DFT results

| formula | symmetry | method | calculated band-gap energy [eV] | measured |
|---|---|---|---|---|
| Ba2S | P4/nmm | r2SCAN | 0.00 | - |
| Pt2YZn4 | I4/mmm | r2SCAN | 0.00 | - |
| Ba8HfO24Ti7 | I4mm | HSE06 | 3.35 | - |
| SrGa2O4 (strontium gallate) | P63 | HSE06 | 4.80 | SrGa2O4 (phase not stated): optical gap 4.7 eV (optical absorption) |
| CdHgS2 | P3m1 | HSE06 | 1.14 | - |
| Cs2PSe5 | P-1 | HSE06 | 2.33 | - |
| GdNaO6Ti2 | Pmc21 | r2SCAN+U | 3.30 | - |
| MnIn2F6 | Imma | r2SCANh | 2.96 | - |
| AsPSiZn | I212121 | r2SCAN | 1.41 | - |
| AgGaS3Zn | Cm | HSE06 | 1.88 | - |
| BiBO3 (bismuth orthoborate) | P21/c | HSE06 | 4.37 | - |
| InO14P4Sb | Pna21 | DD-r2SCANH with spin-orbit coupling | 7.67 | - |
| BiInO3 (bismuth indate) | Pna21 | G0W0 with spin-orbit coupling | 4.01 | - |
| GaPO4 (gallium phosphate) | I-4 | DD-r2SCANH with spin-orbit coupling | 9.61 | GaPO4 (P3121): band gap 7.1 eV |
| Tl2S3 (thallium(III) sulfide) | Cc | HSE06 | 1.22 | - |
| Cs2Te2 | Pbam | r2SCAN | 1.31 | - |